CoCuAg<sub>8</sub> (#65), at the lattice parameters of CoCuPt<sub>8</sub>; GGA-PBEsol (remark: doubtful); average DOS within approximately ±0.2 eV of the Fermi level: 0.523 states/eV per atom
Cu<sub>2</sub>ZnSiSe<sub>2</sub>Te<sub>2</sub> (#42); DFT-LDA; G<sub>VRH</sub>: 29.65 GPa; VRH Young's modulus: 77.86 GPa; highest zone-center phonon frequency of the computed cell: 373.1 cm^-1; Voigt-Reuss-Hill Poisson ratio ν<sub>VRH</sub>: 0.313; longitudinal sound velocity v<sub>l</sub> (polycrystalline): 4.359 km s⁻¹; transverse sound velocity v<sub>t</sub> of the polycrystalline aggregate: 2.275 km s⁻¹
GaAlP<sub>2</sub> (#115), at 3 GPa; TM; volume: 19.6 Å^3/atom
sulfur dioxide (#4); HSE06+D3; calculated minimum vertical band gap: 4.938 eV
Al<sub>4</sub>NP<sub>3</sub> (#115); GW (G0W0 from r2SCAN); calculated minimum vertical band gap: 2.093 eV
Li<sub>2</sub>TlCl<sub>3</sub> (#71); BEEF-vdW; volume: 23.6 Å^3/atom
Al<sub>2</sub>GaAs<sub>3</sub> (#146); DD-RSH-CAM; calculated band-gap energy: 1.99 eV
Y<sub>3</sub>Ga<sub>2</sub>InN<sub>6</sub> (#12); HSE; calculated band-gap energy: 1.22 eV
Ti<sub>2</sub>NiAu (#99); SevenNet-0 (machine-learned potential); formation energy from the elements: -0.40 eV atom⁻¹
β-gallium(II) sulfide (#194), [1-100]–[11-20] shear strain: +2.25%; rVV10 (remark: without LO-TO splitting); top zone-centre optical mode: 343 cm^-1 [observed: unstrained GaS (hexagonal layered, P63/mmc): highest zone-centre phonon 360 cm⁻¹ (300 K, Raman spectroscopy)]
Y<sub>3</sub>IrAg<sub>2</sub> (#164); LAK; volume: 23.4 Å^3/atom
Cs2LiAlCl6 (Fm-3m), at 1.5 GPa; DFT-LDA; one-third of the trace of the high-frequency dielectric tensor: 3.204; long-wavelength index of refraction (isotropic average): 1.790; signed birefringence (n<sub>ε</sub> − n<sub>ω</sub>): 0.000
Y<sub>6</sub>Al<sub>2</sub>N (#225); r²SCAN (remark: doubtful: two programs disagree under PBEsol); resistivity ρ at 300 K: 89.9 uOhm cm
Ba<sub>2</sub>Sr<sub>2</sub>Pd (#123); rMS-RPBEl; volume: 50.9 Å^3/atom
silver astatide (#216); GGA-PBEsol; volume: 36.5 Å^3/atom
CaAuZn<sub>3</sub> (#107); SOGGA11; formation energy from the elements: -0.41 eV atom⁻¹
YIrNiP<sub>2</sub> (#119); MACE-MPA-0 (machine-learned potential); wavenumber of the lowest-lying optical phonon at the Brillouin zone centre (negative if imaginary): 66.53 cm^-1
PdZn5 (P2/m); AM05; average DOS within approximately ±0.4 eV of the Fermi level: 0.245 states/eV per atom
Ta<sub>4</sub>Nb<sub>4</sub>NiPd<sub>3</sub> (#107), at 6 GPa; optB88-vdW; average DOS within approximately ±0.4 eV of the Fermi level: 0.761 states/eV per atom
Ba2Ag2IBr5 (Cm); PET-OMat-S (machine-learned potential); transverse sound velocity v<sub>t</sub> of the polycrystalline aggregate: 1.250 km s⁻¹; θ<sub>D</sub> from elastic constants: 125.6 K
Y2RhNi (P4/mmm); DFT-LDA; mean carrier speed at the Fermi energy: 4.840 10⁵ m/s
RuNiGaMg (#47); HSE; wavenumber of the lowest-lying optical phonon at the Brillouin zone centre (negative if imaginary): 141.6 cm^-1
half-Heusler TaIrGe; rev-vdW-DF2; formation energy from the elements: -0.54 eV atom⁻¹
LaScTa2O8 (C2), on the lattice of LaLuTa2O8; r²SCAN; calculated minimum vertical band gap: 4.219 eV